Computed values

gurimite (barium orthovanadate)
functional: LAK
remark: without LO-TO splitting
highest Γ-point phonon frequency: 864 cm-1

orthorhombic potassium thioantimonate
functional: HSE06 hybrid DFT
remark: without LO-TO splitting
highest Γ-point phonon frequency: 389 cm-1
experimental value: highest zone-centre phonon = 390 cm⁻¹ (powder, Raman)

zircon-type scandium phosphate
functional: B3LYP
remark: without LO-TO splitting
highest Γ-point phonon frequency: 1069 cm-1

wurtzite CdSe in P63mc
functional: RPBE
remark: without LO-TO splitting
highest Γ-point phonon frequency: 164 cm-1

Nb2AlC MAX phase in P63/mmc
functional: HSE06+D3
remark: without LO-TO splitting
highest Γ-point phonon frequency: 686 cm-1

Sr-122 in I4/mmm, #139
functional: RPBE
remark: without LO-TO splitting
highest Γ-point phonon frequency: 257 cm-1
experimental value: highest zone-centre phonon = 264 cm⁻¹ (tetragonal ThCr2Si2 type, 300 K, polarized Raman scattering)

layered LiCoO2 in R-3m
functional: r²SCAN+U
remark: without LO-TO splitting
highest Γ-point phonon frequency: 616 cm-1
experimental value: highest zone-centre phonon = 595 cm⁻¹ (rhombohedral layered, Raman spectroscopy)

hcp magnesium in P63/mmc, #194
functional: HSEsol
remark: without LO-TO splitting
highest Γ-point phonon frequency: 264 cm-1
experimental value: highest zone-centre phonon = 7.23 THz (hcp, 290 K, Γ3+ mode, from force-constant fit to measured phonon data)

wurtzite gallium nitride
functional: r²SCAN+D3
remark: without LO-TO splitting
highest Γ-point phonon frequency: 704 cm-1
experimental value: highest zone-centre phonon = 692 cm⁻¹ (300 K, inelastic x-ray scattering)

zircon-type thulium phosphate
functional: BLYP
remark: without LO-TO splitting
highest Γ-point phonon frequency: 996 cm-1
experimental value: highest zone-centre phonon = 1065 cm⁻¹ (single crystal, 295 K, polarised Raman scattering)

zinc blende manganese sulfide
functional: HSE06 hybrid DFT
remark: without LO-TO splitting
highest Γ-point phonon frequency: 279 cm-1
experimental value: MnS (rock salt, Fm-3m): highest zone-centre phonon = 185 cm⁻¹ (infrared reflectance)

delafossite CuGaO2 in R-3m
functional: vdW-DF3-opt2
remark: without LO-TO splitting
highest Γ-point phonon frequency: 693 cm-1
experimental value: highest zone-centre phonon = 729 cm⁻¹ (rhombohedral delafossite, Raman spectroscopy)